Formula	Space group	Case	expt.	Theory	Remark	Result
Al5NPAs3	R3m	at 1.5 GPa	-	HSE06	-	calculated direct gap E_g,dir 0.623 eV
cuprous hexafluoroantimonate	Fm-3m	-	-	PBEsol	-	net spin moment 0.01 μB per atom
ordered Zr0.5Ti0.5PtPd2	P4/mmm	-	-	PBEsol	-	volume 15.2 Å³ per atom
MgIrRuNiC	Pmmm	-	-	HSE06	-	volume 12.3 Å³ per atom
CBr3F3Ge	C2/m	at 1 GPa	-	PET-OMat-S+D3(BJ) (machine-learned potential)	-	volume 22.4 Å³ per atom
Cs2TaBr6	Fm-3m	-	-	WC	-	lowest optical-branch frequency at the BZ center (negative for an imaginary mode) 43.57 1/cm
Cs2AsGeH	P2_1/m	-	-	r2SCAN+rVV10	-	volumetric mass density 4.468 g/cm³; average nearest-neighbor distance ⟨d_NN⟩ 2.339 Å; cell length a 6.902 Å; cell parameter along the b axis 4.035 Å; cell parameter along the c axis 11.23 Å; lattice parameter β (conventional cell) 99.91 deg
RuCo8	I4/mmm	at the lattice parameters of RuIr8	-	r2SCAN	-	net spin moment 1.95 μB per atom
L10 FeNi	P4/mmm	-	Fe0.5Ni0.5 (alloy, Fm-3m): saturation moment per atom 1.56 μB (single crystal, 300 K, disordered, volume magnetization)	HSE06	-	net spin moment 1.80 μB per atom
Al4NP2Sb	Pmm2	at the lattice parameters of Ga4NP2Sb	-	PBEsol	-	electronic DOS in a window of about ±0.2 eV centered on the Fermi energy 0.202 states/eV per atom
GaAlSb2	R3m	-	-	r2SCAN	-	calculated VBM–CBM gap 0.80 eV
Nb12O29	C2/m	biaxial ε_∥ = +0.8%, (100) plane	unstrained Nb12O29 (C2/m): volume 13.96 Å³/atom (diffraction)	r2SCAN	-	volume 14.2 Å³ per atom
Hg3Zn2S5	Cm	-	-	r2SCAN	-	volume 23.2 Å³ per atom
ordered W0.5Mo0.5S1.25Te0.75	P3m1	-	-	PET-OMat-S+D3(BJ) (machine-learned potential)	without LO-TO splitting	top zone-centre optical mode 430 1/cm
C2BiO3	C2/m	-	-	r2SCAN+rVV10	-	formation enthalpy -0.93 eV per atom
TiTa2SnS8	P2/m	at the lattice parameters of TiTa2VS8	-	HSE06+D3(BJ)	-	electronic DOS in a window of about ±0.4 eV centered on the Fermi energy 0.263 states/eV per atom
Cs2AuAs	Cmcm	-	-	r2SCAN	-	polycrystalline transverse sound velocity 0.982 km/s; elastic Debye temperature θ_D 98.61 K
Ag2ZnSiS2Se2	C2	-	-	r2SCAN	-	directional harmonic mean hole mass ⟨1/m_h*⟩⁻¹ 1.032 m₀
ordered In0.25Al0.75P0.75Sb0.25	Pmm2	-	-	rSCAN	-	effective mass of electrons 0.30 m₀
LiB3S5	P1	-	-	r2SCAN-L	doubtful: it includes the strain energy of another functional's geometry	formation enthalpy -0.66 eV per atom
EuNi2Ga	P6_3/mmc	-	-	PBEsol	-	K_0 73 GPa
UCd2P2O10	C2/m	-	-	HSE06	-	calculated direct gap E_g,dir 3.664 eV; directional harmonic mean hole mass ⟨1/m_h*⟩⁻¹ 1.676 m₀
Mg2NaAlSe4	I-42m	-	-	PBEsol	-	static dielectric constant κ 7.4
tetragonal calcium titanium oxide	I4/mcm	+0.75% [100]/[001] shear strain	unstrained CaTiO3 (Pnma): band gap 3.24 eV (powder, diffuse reflectance)	mBJ	-	calculated VBM–CBM gap 3.33 eV